PBEsol predicts that Tb4Sb3 [I-43d] has an average linear CTE at 300 K from full quasi-harmonic PBEsol calculations of 12.5 ppm/K and a degree of compensation of positive thermal expansion by NTE modes at T = 300 K, calculated with PBEsol of 0.0 %.
r2SCAN predicts that BaBe2Si2 [I4/mmm] has a magnetic moment per atom of 0.00 μB/atom.
anisotropic Eliashberg theory in PBEsol gives CaPt3P [P4mm] an anisotropic Eliashberg Tc of 2.3 K. In the lab, CaPt3P (antiperovskite-based tetragonal, P4/nmm) shows a superconducting temperature of 6.6 K.
r2SCAN predicts that Mn2FeNi [P4/mmm] has a crystal density of 7.73 g cm⁻³, an energy above the convex hull of competing phases of 83 meV per atom, a cohesive energy of 4.01 eV atom⁻¹ and a density of states at the Fermi level of 0.45 per eV per atom.
r2SCAN gives Ta2MoS6 [Cm] a magnetic moment per atom of 0.00 μB/atom.
HSE06 predicts that delafossite SmCuO2 (remark: 4f levels left out) has a theoretical band-gap energy of 3.85 eV.
HSE06 predicts that RbBaIrH6 [P4/nmm] has a theoretical minimum vertical gap between the valence and conduction bands of 4.44 eV.
r2SCAN, of the electrons alone, at long wavelengths predicts that CdZnSb4 [F222] has a refractive index anisotropy (Δn) of 0.169 and a n of 4.760.
r2SCAN gives TiNi3-type ThPd3 [P63/mmc] a crystal density of 12.36 g cm⁻³, an energy above the convex hull of competing phases of -100 meV per atom, a cohesive energy of 5.51 eV atom⁻¹ and a density of states at the Fermi level of 0.22 per eV per atom.
r2SCAN+rVV10 gives InAlS3 [Cmc2_1] an electron effective mass m* of 0.41 m0.
r2SCAN predicts that KAlH4 [Cmcm] has a ΔHf of -0.23 eV atom⁻¹. As measured, KAlH4 (Pnma) has a formation enthalpy of -183.7 kJ/mol (single crystal, 298 K).
a learned potential, at 300 K with vibrations, on a structure that the potential relaxed and DFT didn't gives MgNi3B2 [P6_222] a volume at 300 K from a machine-learned potential including vibrational effects of 10.00 Å³/atom.
r2SCAN+rVV10 gives Cu2CdTiSe4 [I-42m] a magnetic moment per atom of 0.00 μB/atom.
Boltzmann equation in r2SCAN+rVV10, with Se's mass set to 32.1 gives SnSeS [P-3m1] (temperature: 300, mass of: Se, mass: 32.1) a directionally averaged κL at 300 K from the r2SCAN phonon BTE with one element's mass altered of 8.74 W/(m K), a r2SCAN Boltzmann-transport lattice thermal conductivity κl along the best-conducting direction at 300 K after mass substitution on one element of 12.47 W/(m K), a minimum over directions of the lattice thermal conductivity κl at 300 K from r2SCAN Boltzmann transport with mass substitution on one element of 1.26 W/(m K), a ratio of κph along the most conductive direction to that along the least conductive at 300 K with one element assigned a different mass (Boltzmann transport, r²SCAN meta-GGA) of 9.87, an orientationally averaged lattice thermal conductivity κl at 300 K with monoisotopic elements and mass substitution on one species (Peierls–Boltzmann equation, r2SCAN) of 8.93 W/(m K) and an average frequency-normalised phonon broadening at 300 K from Boltzmann transport in r2SCAN with a modified mass for one element of 2.2 %.
r2SCAN gives HfAu2 [I4/mmm] (remark: the magnetic order is undecided) a largest site-resolved magnetic moment of 0.09 μ_B, a μ0M of 0.04 T, a Fermi-level spin polarization magnitude of 28 % and an energetic preference for ferromagnetism over the lowest-lying alternative ordering of 4 meV per magnetic atom.
r2SCAN+rVV10 predicts that Ni2TiTe2 [R-3m] has a volume of 20.0 Å³/atom.
PBEsol predicts that ThCr2Si2-type LaIr2Si2 has a volume of 17.2 Å³/atom. When it is measured, the volume is 17.18 Å³/atom (diffraction).
r2SCAN predicts that PbC4O4 [C2/m] has a volume of 14.9 Å³/atom.
r2SCAN+rVV10 gives demicheleite-(Br) (BiSBr) a crystal density of 6.49 g cm⁻³, an energy above the convex hull of competing phases of -41 meV per atom and a cohesive energy of 3.02 eV atom⁻¹. Experimentally, it has a density of 6.83 g/cm³ (298 K, X-ray).
r2SCAN+rVV10 predicts that Re2Cu8Al5 [I4/mmm] has a r.m.s. velocity on the Fermi surface of 6.56 10⁵ m/s, a smallest principal value of the plasma frequency tensor of 1.90 eV, a ρλ product of 14.2 10⁻¹⁶ Ω m², a resistivity–mean free path product along the most favorable axis of 10.1 10⁻¹⁶ Ω m², a product of bulk resistivity and mean free path along the least favourable axis of 71.3 10⁻¹⁶ Ω m² and an intraband plasma frequency maximised over crystal directions of 5.95 eV.
r2SCAN predicts that LaThB4C4 [P4/m] has a bulk resistivity at room temperature of 23.6 μΩ·cm.
r2SCAN predicts that YSi [Pnma] has a volume of 24.7 Å³/atom.
r2SCAN with independent particles and HSE06's gap predicts that SiClF2 [P-1] (gap: HSE06, wavelength: 589, thickness: 500) has a polarization anisotropy of the absorption onset of 3.34 eV, an optical absorption coefficient α at 589 nm of 0.00 per μm, a theoretical maximum solar cell efficiency for a film 500 nm thick of 5.7 %, an independent-particle electronic dielectric constant of 2.54 and an Abbe value of 7.0.
r2SCAN, for the best-conducting or the mean polarisation predicts that Lu3Ir2Ge3 [Cmcm] (remark: above a zero of ε1 at 1.50 eV that is too damped to count) has a lowest plasmon excitation energy (polarization-averaged or polarized along the best-conducting direction) of 17.51 eV.
r2SCAN predicts that WGaAl4 [P6322] has a ΔHf of -0.10 eV atom⁻¹.
r2SCAN gives Ag3SI [R3] a crystal density of 6.79 g cm⁻³, an energy above the convex hull of competing phases of 31 meV per atom and a cohesive energy of 2.73 eV atom⁻¹. In the lab, Ag3SI (β, Pm-3m) shows a density of 6.86 g/cm³ (single crystal, measured density).
HSE06 gives antiferroelectric NaCN a theoretical minimum vertical gap between the valence and conduction bands of 7.10 eV.
r2SCAN predicts that LaCrO3 [Pnma] has an electron density-of-states effective mass of 3.59 m0, a m*e along the lightest axis of 0.70 m0, a maximum directional electron effective mass of 1.35 m0, a CB to CB+1 separation ΔE at the CBM k-point of 0.07 eV, a density of states effective mass of holes mdh of 9.67 m0 and a lowest hole effective mass in any crystal direction of 4.23 m0.
r2SCAN+rVV10 gives TlBa2CaCu2O7 [P4/mmm] a theoretical band-gap energy of 0.00 eV.
PBEsol gives ScNbH4 [P4/mmm] a ρ(300 K) for 8 nm × 8 nm wire of 40.3 μΩ·cm and a phonon-limited mass resistivity at 300 K of 101.4 μΩ cm g/cm³.
r2SCAN gives Li3Al3SiCl16 [P-43n] a magnetic moment per atom of 0.00 μB/atom.
anisotropic Eliashberg theory in PBEsol gives Li2AgAl [F-43m] an anisotropic Eliashberg Tc of 0.0 K.